Within r²SCAN, inverse spinel Mg2SnO4 [Imma] is found to have a static dielectric constant of 8. In the lab, Mg2SnO4 (alloy, Fd-3m) shows a static permittivity of 7.6 (microwave cavity).
Within r2SCAN+rVV10, hexagonal LiPO3 [P64, hexagonal] is found to have a static dielectric constant of 5.